Task: estimate the GGA-PBEsol result for the (100) face of CoMnEuAs2 [I-4m2] (5.9 Å thin film) (remark: doubtful).
Answer: N(E) within ~0.2 eV of EF 1.241 states/eV per atom and degree of spin polarisation around EF 22.64 %

Q: What does GGA-PBEsol give for MoW2Si6 [C222] (remark: doubtful)?
A: The Voigt–Reuss–Hill shear modulus is 158.3 GPa, the E_VRH is 386.5 GPa, the polycrystalline Poisson's ratio ν (Hill average) is 0.220, the vL (polycrystal) is 7.103 km s⁻¹, the transverse sound velocity vt of the polycrystalline aggregate is 4.254 km s⁻¹ and the θD from elastic constants is 591.0 K.

Task: estimate the GGA-PBE result for Si substituting for N (site 4 of 6) in GaSc2Al3N6 [Amm2] (1 in 12) (remark: doubtful: it includes the strain energy of another functional's geometry).
Answer: energy of substitution 6.62 eV

Q: What does GGA-PBE give for a neutral Vac_N center in Ge3N4 [I-43d] (supercell of 28 atoms, under germanium-rich conditions)?
A: The defect formation energy is 2.34 eV.

Task: estimate the GGA-PBEsol result for a neutral O_i center in GeSi3O8 [C2] (24-atom cell, chemical potentials of the pure elements).
Answer: defect formation energy 1.78 eV

Q: What does GGA-PBE give for the (11-20) face of TiS [P-6m2] (6.5 Å thin film)?
A: The conduction band minimum below the vacuum level is 3.80 eV.

Q: What does GGA-PBEsol give for GaAl3N4 [Pm-3m]?
A: The highest Γ-point phonon frequency of the simulation cell is 675.8 cm-1 and the mixing energy relative to AlN and GaN in the Fm-3m structure is 27.97 meV/atom.

Task: estimate the GGA-PBE result for the (10-10) surface of Ni2Ge [P63/mmc] (14.0 Å film).
Answer: N(E) within ~0.2 eV of EF 0.716 states/eV per atom

Task: estimate the HSE06 result for TiZrO4 [Pc].
Answer: computed electronic band gap 4.48 eV
Experimentally, TiZrO4 (alloy, Pbcn) has a band gap of 3.65 eV (diffuse reflectance at room temperature).

Q: What does LDA give for an isolated sheet of SnSSe [P3m1] (3L) (remark: doubtful)?
A: The E_vac − E_VBM is 6.21 eV.

Task: estimate the r²SCAN result for fcc In.
Answer: N(E) within ~0.4 eV of EF 0.451 states/eV per atom

Task: estimate the revPBE result for the (001) face of monoclinic TaLaO4 [P21/c] (11.5 Å thin film) (remark: doubtful: it includes the strain energy of another functional's geometry).
Answer: specific surface energy 0.62 J/m²

Q: What does GGA-PBEsol give for an isolated sheet of PtS2 [P-3m1] (3L)?
A: The E_vac − E_VBM is 5.50 eV.

Q: What does HSE06 give for Al4As3Sb [Pm]?
A: The computed electronic band gap is 1.54 eV.

Q: What does LDA give for SnPb4Se5 [R-3m]?
A: The cell volume per atom is 26.7 A^3/atom.

Q: What does PBEsol+D3 give for the (010) face of LiC [Immm] (16.9 Å thin film) (remark: doubtful: it includes the strain energy of another functional's geometry)?
A: The specific surface energy is 1.17 J/m².

Q: What does GGA-PBEsol give for a sheet of GeC?
A: The conduction band minimum below the vacuum level is 2.83 eV.

Task: estimate the r²SCAN result for the (110) face of NiRu3 [Cmc21] (13.5 Å thin film).
Answer: N(E) within ~0.2 eV of EF 1.250 states/eV per atom

Task: estimate the MACE-MPA-0+D3(BJ) (machine-learned potential) result for the (010) face of ferroelectric NaNO2 (13.5 Å thin film).
Answer: specific surface energy 0.56 J/m²

Q: What does LDA give for Al2NP [P3m1]?
A: The cell volume per atom is 14.6 A^3/atom.

Q: What does RPBE+D3 give for an isolated sheet of In2SeS [R3m] (4L)?
A: The computed electronic band gap is 0.82 eV.

Q: What does revPBE give for a neutral Ge interstitial in Ge3Si5 [R3m] (32-atom cell)?
A: The computed energy gap between occupied and unoccupied states is 0.000 eV.

Task: estimate the PBE+D3 result for SnGeSi4O12 [C2] (remark: doubtful: it includes the strain energy of another functional's geometry).
Answer: formation energy -2.30 eV atom⁻¹

Q: What does GGA-PBE give for the (010) surface of In2AlP2Sb [Imm2] (6.3 Å film)?
A: The work function Φ is 4.55 eV.